| crystal | symmetry | system | theory | remark | result | expt. |
|---|---|---|---|---|---|---|
| ScAlN₂ | P4/mmm, No. 123 | +2.4% biaxial strain in the (100) plane | PBEsol | - | c 4.418 Å; mass per unit volume 4.013 g/cm3; average nearest-neighbor distance ⟨dNN⟩ 2.164 Å; shortest Al–X distance (X in the first shell) 2.164 Å; first-shell Al bond distance (max.) 2.209 Å; perpendicular strain ε⊥ along the (100) normal -0.875 % | - |
| Ta2O5 | Pmmn | - | PBE | - | computed bandgap 2.28 eV | Ta2O5 (phase not stated): band gap = 3.9 eV |
| CuSiSb₂ | P4/mmm, No. 123 | at 6 GPa | PBE | - | volume 19.4 A^3/atom | - |
| Co₂Ni₃Si₁₀ | Immm, No. 71 | +0.8% uniaxial strain along [010] | optB88-vdW | - | computed bandgap 0.00 eV | - |
| Pb₆SeTe₅ | C2/m, No. 12 | +2.4% biaxial strain in the (100) plane | PBE | - | volume 35.2 A^3/atom | - |
| As8Te9 | R-3m | - | LDA | - | DOS within ~0.4 eV of EF 0.180 states/eV per atom | - |
| CeAg₂Ge₂ | I4/mmm, No. 139 | on the lattice of CeNi2Ge2 | PBEsol | doubtful | DOS within ~0.2 eV of EF 0.968 states/eV per atom | - |
| RhCuAl₃ | P-3m1, No. 164 | - | r2SCAN | - | volume 15.2 A^3/atom | - |
| MnCoPtNi | Pmmm, No. 47 | +1.5% biaxial strain in the (001) plane | PBEsol | - | mean Fermi velocity ⟨vF⟩ 2.564 10⁵ m/s; largest atomic spin magnetic moment 2.992 μB; strain energy per atom 3.576 meV/atom | - |
| YGa2AlN4 | P-42m | - | PBEsol | - | volume 12.6 A^3/atom | - |
| BaSnHf₂O₆ | P4/mmm, No. 123 | - | SCAN | doubtful: it includes the strain energy of another functional's geometry | ΔHf -3.19 eV atom⁻¹ | - |
| SrMgCr4O8 | Imm2 | - | PBE+U | - | ΔHf -2.17 eV atom⁻¹ | - |
| Sn₂CSe₆ | C222, No. 21 | - | PBE | - | ΔHf 0.24 eV atom⁻¹ | - |
| NbVN₂ | P-6, No. 174 | +3% biaxial strain in the (0001) plane | PBEsol | - | volume 10.0 A^3/atom | - |
| Mn₂ZnTe₃ | P-3m1, No. 164 | -1.5% uniaxial strain along [0001] | r2SCAN | - | net spin moment 1.52 Bohr magnetons per atom | - |
| TaWN2 | Amm2 | - | vdW-DF-cx | doubtful: it includes the strain energy of another functional's geometry | ΔHf -1.05 eV atom⁻¹ | - |
| Y₂GeSiO₇ | Cm, No. 8 | +3% uniaxial strain along [001], other dimensions held | SevenNet-0 (machine-learned potential) | - | strain energy per atom 6.668 meV/atom; uniaxial stress (+ tensile, − compressive) 5.056 GPa | - |
| BaSnN₃ | Pm-3m, No. 221 | - | PET-MAD-S 1.6 (machine-learned potential) | - | frequency of the lowest Γ-point optical mode (negative values denote imaginary frequencies) 126.9 cm^-1 | - |
| Ba₃MnNiO₆ | C2/c, No. 15 | - | PBE+U | - | volume 15.3 A^3/atom | - |
| trigonal Se | P3221 | -1.5% uniaxial strain along [11-20] | LDA | doubtful: it relaxed to a cell whose proportions differ from the given one's by over 8% | volume 23.4 A^3/atom | unstrained Se (P3121): volume = 26.10 Å³/atom (diffraction) |
| Ba2PbSnO6 | P4/mmm | - | LDA | doubtful | DOS within ~0.2 eV of EF 0.056 states/eV per atom | - |
| GeSiO₄ | P-6m2, No. 187 | at 2 GPa | PBEsol | - | volume 19.1 A^3/atom | - |
| CoNi₃GeSi₃ | Pm, No. 6 | at 3 GPa | MACE-MPA-0 (machine-learned potential) | - | volume 12.1 A^3/atom | - |
| RbBi2 | Fd-3m | +2% biaxial strain in the (001) plane | PBE | - | volume 38.7 A^3/atom | - |